We ran DD-r2SCANH+SOC on BaSnN2 in I-42d and found that its theoretical band-gap energy is 2.91 eV.

When the cesium scandium fluoride CsSc$_{2}$F$_{7}$ in No. 65 is calculated with LDA, the theoretical band-gap energy is 5.43 eV.

When beta-GaSe (under biaxial strain of +2% in the (10$\bar{1}$0) plane) is calculated with HSE06+D3, the theoretical band-gap energy is 1.90 eV. When unstrained GaSe (P63/mmc) is measured, the band gap is 2.0 eV.

When dry ice (CO$_{2}$) (pressurized to 6 GPa) is calculated with HSE06+D3, the theoretical band-gap energy is 9.09 eV.

We ran HISS+SOC on the Mg-Au-Ag compound Mg$_{2}$AuAg in No. 123 and found that its theoretical band-gap energy is 0.00 eV.

We ran r2SCAN+SOC on TaVGe$_{2}$Si$_{2}$ in No. 12 and found that its theoretical band-gap energy is 0.00 eV.

We ran HSE06 on the zinc silver boride Zn$_{6}$Ag$_{2}$B in No. 225 and found that its theoretical band-gap energy is 0.00 eV.

We ran HSE06 on Ba4PCl5 in Immm and found that its theoretical band-gap energy is 2.36 eV.